Computed values

Q: What does optPBE-vdW give for zinc-blende boron monophosphide (+2% uniaxial strain along [110])?
A: The V/N is 12 A^3/atom.
In experiments on unstrained BP (F-43m), the volume is 11.77 Å³/atom (diffraction).

Q: What does DFT-LDA give for BaPt2As2 in I4/mmm?
A: The enthalpy of formation is -0.8 eV per atom.

Task: estimate the r2SCAN+D4 result for BeHgMg2Se4 in R3m (on the lattice of BeHgMg2S4).
Answer: one-third of the trace of the high-frequency dielectric tensor 5.679 and directionally averaged long-wavelength refractive index 2.383

Q: What does PBEsol+D3 give for MgCdSSe in P3m1?
A: The calculated bandgap energy is 1.6 eV.

Q: What does HSE06 hybrid DFT give for Sr3CoO6 in C2/m?
A: The total magnetic moment per atom is 0.3 Bohr magnetons per atom.

Task: estimate the r2SCAN meta-GGA result for Y2CoSn3 in Cm.
Answer: a 10.90 Å, b-axis lattice constant 4.535 Å, unit-cell parameter c 7.255 Å, density ρ 7.087 g/cm3, mean NN distance 2.678 Å and lattice angle β of the conventional cell 129.3 deg

Task: estimate the HSE06 hybrid DFT result for AlGa2Ge in P4/mmm.
Answer: calculated bandgap energy 0.0 eV

Task: estimate the DFT-LDA result for Sb2S5 in C2/c.
Answer: V/N 23 A^3/atom